Simulation summary

Task: estimate the HSE06 result for MoAu5 (Cmmm) (on the lattice of MoRh5).
Answer: theoretical VBM–CBM gap 0.00 eV

Q: What does LDA+U give for CsCrAs2S7 (C2) (on the lattice of CsCrP2S7)?
A: The net spin moment is 0.27 μB/atom.

Task: estimate the PET-OMat-S (machine-learned potential) result for NaNi2AlSe4 (I-42m).
Answer: mean atomic volume 21.6 Å^3/atom

Task: estimate the r2SCAN result for Rh4NiCu5 (P3m1) (-1% biaxial strain in the (0001) plane).
Answer: mean atomic volume 12.4 Å^3/atom

Task: estimate the PBEsol result for FeCo4Ga (C2/m).
Answer: net spin moment 1.41 μB/atom

Q: What does rMS-RPBEl give for V3WSi2C6 (P3m1) (P3m1 order with 0% unlike pairs) (remark: doubtful: the average over energy may be far from the value at the Fermi level itself, and can even change the other way)?
A: The DOS within ~0.4 eV of E_F is 0.458 states/eV per atom.

Q: What does r2SCAN give for BaCdPCl (R3m) (on the lattice of BaSrPCl)?
A: The average nearest-neighbour interatomic distance is 2.871 Å and the average distance from the Cd site to its 6 nearest neighbors is 3.182 Å.

Q: What does HSE06 give for Al2Cu (I4/mmm)?
A: The mean atomic volume is 14.6 Å^3/atom.
Measurements on Al2Cu (I4/mcm) find a volume of 14.96 Å³/atom (diffraction).

Q: What does r2SCAN give for Pb3SnHgTe5 (R3m) (remark: doubtful: the gap is so narrow that the bands may be crossed or inverted)?
A: The theoretical VBM–CBM gap is 0.13 eV.

Task: estimate the r2SCAN+D3(BJ) result for CH4N2O (Pnma).
Answer: hole effective mass m_h* harmonically averaged over directions 2.872 m0

Task: estimate the PBEsol result for CaCo3CuB (P6/mmm) (+1.5% biaxial strain in the (0001) plane, other dimensions held).
Answer: theoretical VBM–CBM gap 0.00 eV

Q: What does r2SCAN give for NaBaHgBi (F-43m) (+1% biaxial strain in the (111) plane) (remark: doubtful)?
A: The hole effective mass m_h* harmonically averaged over directions is 0.892 m0.